Calculated properties

At the LDA level, Sn2Al6Mn in P-62m shows a density of states within about 0.2 eV of the Fermi energy of 0.325 states/eV per atom, a spin polarisation in the vicinity of the Fermi level of -4.92 %, a largest local magnetic moment (spin contribution) of 0.503 μ_B, a magnetocrystalline anisotropy per atom (positive favours an easy axis over an easy plane) of 0.001 meV atom⁻¹, a K_u of 0.012 MJ/m³ and an orbital contribution to the magnetic moment of the most magnetic element of 0.003 μ_B. According to PET-OMat-S (machine-learned potential), Zn2PbSrCl8 in I-4 has an isotropic shear modulus μ (Hill approximation) of 11.10 GPa, a VRH-averaged elastic modulus E of 29.92 GPa, an elastic tensor component C11 of 52.83 GPa, an elastic tensor component C12 of 28.35 GPa, an elastic tensor component C13 of 24.17 GPa and an elastic tensor component C33 of 40.36 GPa. According to r²SCAN, NiAs-type MgS has a theoretical band-gap energy of 4.06 eV. At the rev-vdW-DF2 level, TiSOCl6 in P-1 (ε_biax = -2% in the (001) plane) shows an E_strained − E_unstrained of 1.469 meV atom⁻¹ and a mean in-plane stress σ_∥ (positive = tensile) of -0.367 GPa. According to HSE, ZnRu4Nb3 in R-3m has a theoretical band-gap energy of 0.00 eV. According to MS-B86bl, chalcopyrite AlCuSe2 (ε_biax = -1.5% in the (100) plane) has a cell volume per atom of 21.6 A^3/atom. Measurements on unstrained AlCuSe2 (I-42d) find a volume of 21.54 Å³/atom (diffraction). According to optPBE-vdW, Co2CuAl4 in R-3m has a density of states within about 0.2 eV of the Fermi energy of 0.368 states/eV per atom. According to GGA-PBEsol, TiLi2Ag2S4 in I-42m has a wavenumber of the lowest-lying optical phonon at the Brillouin zone centre (negative if imaginary) of 55.17 cm⁻¹, a ⟨ε_∞⟩ of 6.525 and a long-wavelength index of refraction (isotropic average) of 2.554. At the rigid-ion Morse (force field) level, LiNbO3-type ZnSnO3 in R3c (+3.6% uniaxial strain along [1-100], other dimensions held) shows an E_strained − E_unstrained of 12.88 meV atom⁻¹ and a uniaxial stress σ (positive in tension) of 10.01 GPa. According to TM, α-PbO2-type MgH2 (uniaxial strain ∥ [010]: -0.8%) has a theoretical band-gap energy of 3.84 eV. According to HSE, CdCN2 in R-3m (+3.6% shear strain between [11-20] and [0001]) has a ⟨d_NN⟩ of 1.515 angstrom, a smallest first-neighbour distance of nitrogen of 1.226 angstrom and a d_max from N to its first coordination shell of 1.226 angstrom. According to r2SCAN+D3(BJ)-ATM, CO2 in Pbcn (P = 1.5 GPa) (remark: doubtful) has a hole effective mass (harmonic mean over directions) of 2.632 m₀. At the revPBE0 level, Cd2Hg2SeTe3 in Cm (remark: doubtful: it includes the strain energy of another functional's geometry) shows a relative energy E_rel (reference: Amm2 ordering) of -0.037 meV atom⁻¹. At the GGA-PBEsol level, ordered Pb2ZnSe2.5Te0.5 in P-3m1 (remark: without LO-TO splitting) shows a top zone-centre optical mode of 158 cm⁻¹. According to SCAN, AuZn5 in P-62m has a density of states within about 0.2 eV of the Fermi energy of 0.155 states/eV per atom. According to TASK, wurtzite ZnS (+1.2% shear deformation between [1-100] and [11-20]) has an effective mass of electrons of 0.24 m₀. In experiments on unstrained ZnS (P63mc), the electron mass is 0.28 m_e (experimental value quoted from Madelung's 1992 compilation).